Calculated properties

According to r²SCAN, the (100) surface plane of B2NP (space group Pmn2_1) (10.0 Å thick film) has an ionisation energy of 5.5 eV.

At the HSEsol level, a freestanding sheet of MnPdO4 shows an ionisation energy of 9.3 eV.

At the GGA-PBEsol level, the (001) surface plane of NaAsS2 (space group C2/c) (5.5 Å thick film) shows an ionisation energy of 5.3 eV.

According to rev-vdW-DF2, the (11-20) surface plane of strontium titanium oxide (space group R-3) (10.7 Å thick film) has an ionisation energy of 5.9 eV. Experimentally, SrTiO3 (cubic perovskite, Pm-3m) has an ionisation energy of 7.5 eV ((001) face, photoelectron spectroscopy).

At the SCAN+rVV10 level, the (001) surface of Sc2MoO6 (space group P42/mnm) (13.9 Å film) shows an ionisation energy of 4.6 eV.

According to WC, a neutral S vacancy in a sheet of GaSF (48-atom cell) (remark: doubtful) has an ionisation energy of 6.5 eV.

At the sX-LDA level, the (100) surface plane of AgTlI2 (space group I4/mcm) (8.2 Å thick film) shows an ionisation energy of 6.7 eV.

According to HSE, the (100) surface of PuOF (space group P4/nmm) (9.8 Å film) has an ionisation energy of 3.1 eV.

At the SCAN+rVV10 level, the (001) surface plane of YIrO4 (space group P2_1/c) (3.6 Å thick film) shows an ionisation energy of 5.3 eV.

According to HSE03, a sheet of PdSe6I2 (space group P-1) (2 layers) has an ionisation energy of 6.1 eV.

According to TASK, the (110) surface of Si2CGe (space group Fmm2) (8.1 Å film) has an ionisation energy of 4.6 eV.

According to HSEsol, a freestanding sheet of YBiO2I2 (space group P4mm) (number of layers: 2) (remark: doubtful) has an ionisation energy of 6.8 eV.

According to LDA, the (001) surface plane of clinopyroxene manganese metagermanate (10.3 Å thick film) (remark: not the ground state) has an ionisation energy of 4.9 eV.

At the LDA level, a freestanding sheet of ordered In0.75Ga0.25Te0.5Se0.5 (space group Pm) (number of layers: 2) (remark: doubtful) shows an ionisation energy of 5.5 eV.

At the r²SCAN level, the (11-20) surface plane of RbCaCO3F (space group P-6m2) (10.2 Å thick film) shows an ionisation energy of 5.8 eV.

According to HSE, the (100) surface of Sr2In2O5 (space group C2/m) (4.8 Å film) has an ionisation energy of 4.5 eV.

At the GGA-PBEsol level, the (10-10) surface of Zn3Se2Te (space group P63mc) (7.1 Å film) shows an ionisation energy of 5.2 eV.

According to LDA, a freestanding sheet of In2PbF4 (space group I4/mmm) (number of layers: 1) has an ionisation energy of 5.4 eV.

According to HSE, the (010) surface plane of In2B2PAs3 (space group Cm) (9.3 Å thick film) has an ionisation energy of 4.6 eV.

According to GGA-PBEsol, a sheet of SnGeBi4Te8 has an ionisation energy of 4.9 eV.

According to r²SCAN, a neutral V vacancy in a sheet of MgV2O2F8 (26-atom cell) (remark: doubtful) has an ionisation energy of 9.6 eV.

At the GGA-PBEsol level, the (11-20) surface plane of Tl2MnSnCl6 (space group R-3) (3.7 Å thick film) (remark: not the ground state) shows an ionisation energy of 5.0 eV.

According to WC, the (11-20) surface plane of K4HgP2 (space group R-3m) (14.0 Å thick film) has an ionisation energy of 2.1 eV.

At the r²SCAN level, the (100) surface plane of ordered Cd0.25Hg0.5Zn0.25S (space group I-42m) (8.6 Å thick film) shows an ionisation energy of 6.5 eV.

At the HSE level, the (100) surface of CsTl2NbTe4 (space group I-42m) (8.2 Å film) shows an ionisation energy of 5.7 eV.

According to r2SCAN+D3(BJ)-ATM+SOC, a freestanding sheet of SnPtS2Se2 (space group Cm) (number of layers: 4) (remark: doubtful) has an ionisation energy of 4.7 eV.

At the r2SCAN+rVV10 level, a sheet of HfW2O8 (space group P-3m1) (3 layers) shows an ionisation energy of 9.4 eV.

At the LDA level, the (11-20) surface of InGa4P2Sb3 (space group R3m) (4.2 Å film) shows an ionisation energy of 5.3 eV.

At the BEEF-vdW level, the (100) surface plane of NaAcPb2S4 (space group I4/mmm) (5.9 Å thick film) shows an ionisation energy of 4.7 eV.

According to HISS, the (010) surface plane of sigma-nickel diphosphate (9.8 Å thick film) (remark: not the ground state) has an ionisation energy of 9.0 eV.

According to r2SCAN+D3(BJ)-ATM, the (001) surface of BaSO4 (space group Pnma) (3.6 Å film) has an ionisation energy of 6.7 eV.

At the rev-vdW-DF2 level, a freestanding sheet of ZrSnSe4 (space group P2/c) (number of layers: 1) shows an ionisation energy of 6.1 eV.